trigonal ScYLa2O6 (P3m1) was studied in DFT-PBE, where its volume per atom equals 14.5 Å^3/atom.
Within DFT-PBE, KYIn2P2 (Pmm2) (at 3 GPa) is found to have a volume per atom of 25.3 Å^3/atom.
β-cuprous bromide was studied in DFT (LDA), where its volume per atom equals 20.8 Å^3/atom. As measured, it has a volume of 23.77 Å³/atom (diffraction).
Within PET-OMAD-S (machine-learned potential), orthorhombic BiSbSeTe2 (Imm2) (under uniaxial strain of +0.75% in the [100] direction) is found to have a volume per atom of 29.8 Å^3/atom.
Within PET-OMat-S+D3(BJ) (machine-learned potential), wurtzite CdTe (P63mc) (+1.5% uniaxial strain along [1-100]) is found to have a volume per atom of 34.9 Å^3/atom. Experiment gives unstrained CdTe (F-43m) a volume of 34.01 Å³/atom (diffraction).
Within DFT-PBEsol, cubic Rh4NbTi (F-43m) is found to have a volume per atom of 15.1 Å^3/atom.
Within PET-OMat-S+D3(BJ) (machine-learned potential), hexagonal chromium disilicide (CrSi2) (P6422) (under uniaxial strain of +1.2% in the [0001] direction) is found to have a volume per atom of 11.5 Å^3/atom. In experiments on unstrained CrSi2 (P6422), the volume is 12.02 Å³/atom (diffraction).
Within DFT-PBEsol, hexagonal WV4TaC6 (P-6) is found to have a volume per atom of 9.7 Å^3/atom.